Crystal & Symmetry & System & Theory & Remark & Result & measured \\
\hline
Au1 Ir1 Ni2 & Pmmm & (110) face, film thickness 8.7 Å & DFT-PBE & - & calculated electronic band gap 0.00 eV & - \\
GeSiN2O & Cm & S substituting for N (next to 1 Ge and 2 Si), 25% S & DFT (LDA) & - & calculated width of the largest electronic gap close to E_F 1.794 eV; calculated energy of the lowest unoccupied state relative to the highest occupied state 0.000 eV & - \\
Ag2 Al1 Ga1 Te4 & I-4 & - & PW91 & - & harmonic average of the effective mass of holes over crystal directions 0.165 m0; polycrystalline shear modulus in the Voigt-Reuss-Hill approximation 16.38 GPa; Young's modulus (Voigt–Reuss–Hill average) 43.90 GPa; highest Gamma-point phonon wavenumber of the calculated cell 295.6 cm-1; ΔE_mix vs. I-42d AgAlTe2 and I-42d AgGaTe2 1.292 meV atom⁻¹; isotropic Poisson ratio (VRH) 0.340 & - \\
Mg1 S5 Zn4 & R3m & (11-20) face, film thickness 3.9 Å & DFT (LDA) & - & electron affinity χ 3.10 eV & - \\
Al2 Ga1 O6 Y1 & R3 & - & MACE-MPA-0 (machine-learned potential) & - & mean atomic volume 10.3 A^3/atom & - \\
RhAl & R-3m & - & DFT-PBEsol & doubtful & DOS near E_F (about ±0.4 eV) 0.300 states/eV per atom & - \\
Cr1 Mn1 Sb2 & Pnnm & - & LDA (VWN) & doubtful: the average over energy may be far from the value at the Fermi level itself, and can even change the other way & degree of spin polarisation around E_F -14.54 % & - \\
Cd1 P2 S6 Sn1 & R-3 & 2D form, 3 layers thick & PBE+D2 & - & E_vac − E_VBM 5.61 eV & - \\
Pb2 S2 Se1 Sn1 & P3m1 & (11-20) face, film thickness 6.4 Å & DFT-r2SCAN & - & E_vac − E_VBM 4.47 eV & - \\
nickel monosilicide & - & (001)-oriented slab, ≈11 Å thick, Ni → Pd substitution at the outermost Ni sites & DFT-PBE & - & DOS near E_F (about ±0.2 eV) 0.336 states/eV per atom & - \\
rocksalt calcium monotelluride & Fm-3m & (110) face, film thickness 6.7 Å & DFT (LDA) & - & calculated electronic band gap 0.81 eV & bulk CaTe (Fm-3m): optical gap 4.1 eV \\
hafnium zirconate & Pmn21 & substitutional Sc on the Zr site (Sc_{Zr}), 1 in every 4 substituted & DFT-PBEsol & - & calculated width of the largest electronic gap close to E_F 3.821 eV; calculated energy of the lowest unoccupied state relative to the highest occupied state 0.000 eV & - \\
Ge1 O4 Si1 & P21 & (001) face, film thickness 21.4 Å & PBEsol+D3(BJ) & - & calculated smallest valence-to-conduction band gap at the same k-point 2.533 eV & - \\
half-Heusler NiMnSb & - & (110) face, film thickness 6.2 Å & DFT-r2SCAN & - & workfunction 4.48 eV & - \\
Mo1 Ni1 P2 & P63/mmc & - & DFT-PBEsol & - & DOS near E_F (about ±0.4 eV) 0.324 states/eV per atom & - \\
Pt2GeSi & P4mm & (110) surface, 7.3 Å film & DFT-PBE & - & DOS near E_F (about ±0.2 eV) 0.272 states/eV per atom & - \\